Computed values

1. orthorhombic NiPr₂Sn₆ (#65), (131) surface, non-spin-polarized: r2SCAN meta-GGA vacuum work function 3.9 eV
2. hexagonal C₃MoZr₂ (#194), (10-12) surface: r2SCAN meta-GGA vacuum work function 4.1 eV
3. face-centered cubic Rh, (111) surface: r2SCAN meta-GGA vacuum work function 5.1 eV [experimental value: work function = 5.4 eV (fcc, (111) face)]
4. tetragonal BNbW₂ (#86), (110) surface: r2SCAN meta-GGA vacuum work function 3.9 eV
5. rhombohedral C₄Zr₅ (#166), (0001) surface: r2SCAN meta-GGA vacuum work function 3.7 eV
6. tetragonal CLa₂Os (#127), (110) surface: r2SCAN meta-GGA vacuum work function 2.3 eV
7. cubic BCa₂Rh₆ (#225), (211) surface: DFT (PBEsol) vacuum work function 3.9 eV
8. Sc2TiCO2 (P63/mmc), (10-10) surface: r2SCAN meta-GGA vacuum work function 3.0 eV